First-principles data

When PbBiO2I in C2/m is calculated with r2SCAN+rVV10, the magnetization M is 0.0 μB per atom.

When Co<sub>2</sub>NiPt in P4/mmm is calculated with r²SCAN, the calculated density is 12.81 g/cm3, the E<sub>compound</sub> − E<sub>competing</sub> phases is 7 meV atom⁻¹, the cohesive energy per atom is 5.05 eV/atom and the total DOS at the Fermi energy is 0.67 per eV per atom.

We ran r²SCAN on Na<sub>2</sub>ZnF<sub>6</sub> in Fm-3m and found that its calculated band gap E<sub>g</sub> is 0.7 eV.

We ran PET-OMat corrected by r2SCAN, by classical dynamics at 300 K on PrAcN2 in Pna21 (temperature: 1200) and found that its linear thermal expansion coefficient at 300 K from molecular dynamics with a DFT-corrected potential is 3.3 ppm/K.

When Sr<sub>2</sub>ScNbO<sub>6</sub> in I4/m is calculated with r²SCAN, the calculated density is 5.19 g/cm3, the E<sub>compound</sub> − E<sub>competing</sub> phases is -62 meV atom⁻¹ and the cohesive energy per atom is 6.53 eV/atom.

When TlAlF<sub>6</sub> in Imma is calculated with HSE, the calculated band gap E<sub>g</sub> is 5.1 eV.

We ran HSE on Na<sub>2</sub>NiF<sub>6</sub> in P321 and found that its calculated band gap E<sub>g</sub> is 4.7 eV.

We ran PBEsol+DMFT at 600 K with a fixed double counting, paramagnetic on BaCoWO6 in P312 (double counting: fixed, kelvin: 600) and found that its DMFT long-time local moment along one axis in the paramagnetic state, maximum over sites is 1.0 μB and its maximum root-mean-square z component of the instantaneous local moment in DMFT is 1.55 μB.

We ran r2SCAN+rVV10 on Na2CaC in Fm-3m and found that its enthalpy of formation is 1.0 eV/atom.

When La<sub>2</sub>Si<sub>2</sub>Te in P-6m2 is calculated with r²SCAN, the calculated density is 5.75 g/cm3, the E<sub>compound</sub> − E<sub>competing</sub> phases is 8 meV atom⁻¹, the cohesive energy per atom is 5.10 eV/atom and the total DOS at the Fermi energy is 0.38 per eV per atom.

When CsIOCl2 in Pba2 is calculated with r2SCAN+rVV10, the calculated density is 3.85 g/cm3, the E<sub>compound</sub> − E<sub>competing</sub> phases is 158 meV atom⁻¹ and the cohesive energy per atom is 2.56 eV/atom.

We ran r2SCAN+rVV10 on FeRbSBr2 in Pbcm and found that its calculated density is 3.66 g/cm3, its E<sub>compound</sub> − E<sub>competing</sub> phases is 44 meV atom⁻¹ and its cohesive energy per atom is 3.51 eV/atom.

When AgLa<sub>2</sub>CuSe<sub>4</sub> in P2<sub>1</sub> is calculated with HSE, the calculated direct band gap is 1.67 eV.

We ran r2SCAN+U on KLaFe<sub>2</sub>O<sub>5</sub> in P4/mmm and found that its enthalpy of formation is -2.4 eV/atom.

When LiB3O5 in P21 is calculated with r²SCAN, the enthalpy of formation is -2.5 eV/atom. When Li2B6O10 (Pna21) is measured, the formation enthalpy is -1113.7 kcal/mol (polycrystal, 298 K, solution calorimetry).

When NbVCo2Sb2 in I-42d is calculated with GGA-PBE, the magnetization M is 0.3 μB per atom.

When LiTiTe2 in P-3m1 is calculated with r²SCAN, the calculated density is 5.38 g/cm3, the E<sub>compound</sub> − E<sub>competing</sub> phases is 0 meV atom⁻¹, the cohesive energy per atom is 3.68 eV/atom and the total DOS at the Fermi energy is 0.30 per eV per atom.

We ran AFQMC on cohesion (against r2SCAN) on KTlO<sub>2</sub> in R-3m and found that its ΔE<sub>coh</sub> (AFQMC − DFT) is 0.04 eV/atom.

When Sc(OH)<sub>2</sub>Br in Cc is calculated with r2SCAN+rVV10, the atomic volume is 14 Å3/atom.

When Rb<sub>2</sub>SnOSe<sub>2</sub> in C2/m is calculated with r2SCAN+rVV10, the calculated density is 4.04 g/cm3, the E<sub>compound</sub> − E<sub>competing</sub> phases is 99 meV atom⁻¹ and the cohesive energy per atom is 3.53 eV/atom.

When K3Au2 in P-3m1 is calculated with GGA-PBE, the calculated density is 4.34 g/cm3, the E<sub>compound</sub> − E<sub>competing</sub> phases is 2 meV atom⁻¹, the cohesive energy per atom is 1.98 eV/atom and the total DOS at the Fermi energy is 0.63 per eV per atom.

When Th<sub>3</sub>Pt<sub>3</sub>As<sub>4</sub> in P3m1 is calculated with r2SCAN+rVV10, the magnetization M is 0.0 μB per atom.

When W2Mo3S10 in Cm is calculated with HSE, the calculated direct band gap is 1.78 eV. Experiment gives Mo0.6W0.4S2 (alloy, P63/mmc) an optical gap of 1.83 eV (film, 5.2 nm, A exciton peak in optical transmission).

We ran r²SCAN on CsCoO<sub>2</sub> in C2/c and found that its calculated density is 4.87 g/cm3, its E<sub>compound</sub> − E<sub>competing</sub> phases is -15 meV atom⁻¹ and its cohesive energy per atom is 4.23 eV/atom.